Within PBEsol, CdSiCS (P3m1) (-1% uniaxial strain along [0001]) is found to have a hole eff. mass (directional harmonic avg.) of 0.475 m₀, an energy difference ΔE with respect to the unstrained lattice of 1.539 meV per atom and a tension-positive uniaxial stress of -3.062 GPa. Ge₂Si₅C₅ (Cm) (at 1.5 GPa) was studied in GFN1-xTB (tight binding), where its density of states N(E) averaged over approximately E_F ± 0.4 eV equals 0.152 states/eV per atom. Within TPSS, ordered Sc₀.₅In₀.₅N (R3̄m) is found to have a calculated lowest direct band-gap energy E_dir of 2.369 eV. Within PBE, L12 MnPt3 (Pm-3m) is found to have a C12 of 171.7 GPa, a C44 of 113.0 GPa, a highest spin moment of any atom of 3.789 Bohr magnetons, a Poisson's ratio (Hill) of 0.315, a speed of sound (longitudinal, polycrystalline) of 4.382 km/s and a polycrystalline shear wave velocity of 2.278 km/s. As measured, MnPt3 (Pm-3m) has an ordered moment of 3.6 μB (Cu3Au type, for Mn, 77 K, atomically ordered). Within PBE, RbF (rubidium fluoride) (P6₃/mmc) is found to have a Voigt–Reuss–Hill shear modulus of 5.83 GPa, an isotropic Young's modulus in the Voigt–Reuss–Hill (VRH) scheme of 15.93 GPa, an energy relative to the rock-salt phase of 30.85 meV per atom, a Poisson's ratio (Hill) of 0.367 and a speed of sound (longitudinal, polycrystalline) of 3.019 km/s. As measured, RbF (NaCl structure, Fm-3m) has a Young's modulus of 33.35 GPa (polycrystal, 298 K, Voigt-Reuss-Hill average of single-crystal constants, from single-crystal elastic constants). As measured, RbF (rock salt, Fm-3m) has a Poisson's ratio of 0.303 (single crystal, 300 K, Hill average from single-crystal constants, ultrasonic pulse) and a longitudinal speed of sound of 3.42 km/s (polycrystal). As measured, RbF (rocksalt, Fm-3m) has a shear modulus of 13 GPa. Within MACE-MPA-0 (machine-learned potential), NaLiTa₂O₆ (R3) is found to have an atomic volume of 13 Å³ per atom. Within PBE0@PBE, SnC₃O₈ (C2/m) is found to have a calculated lowest direct band-gap energy E_dir of 3.249 eV. W3Mo5N8 (P-3m1) was studied in r2SCAN, where its cell parameter a equals 2.850 Å, its cell length c equals 22.96 Å, its ρ_calc equals 11.75 g/cc, its average nearest-neighbor distance equals 2.158 Å, its minimum distance from Mo to its nearest neighbors equals 2.146 Å and its d_max from Mo to its first coordination shell equals 2.255 Å. Ge₂HfTiO₆ (P4/mmm) was studied in MACE-MPA-0 (machine-learned potential), where its atomic volume equals 13 Å³ per atom. rock-salt indium nitride (-0.75% uniaxial strain along [001]) was studied in r2SCAN, where its atomic volume equals 13 Å³ per atom. Experimentally, unstrained InN (P63mc) has a volume of 15.39 Å³/atom (diffraction). Ga2B2AsSb3 (Pm) was studied in rev-vdW-DF2, where its atomic volume equals 23 Å³ per atom. Within PBE, Ba2LaSbO6 (R-3) is found to have an atomic volume of 17 Å³ per atom.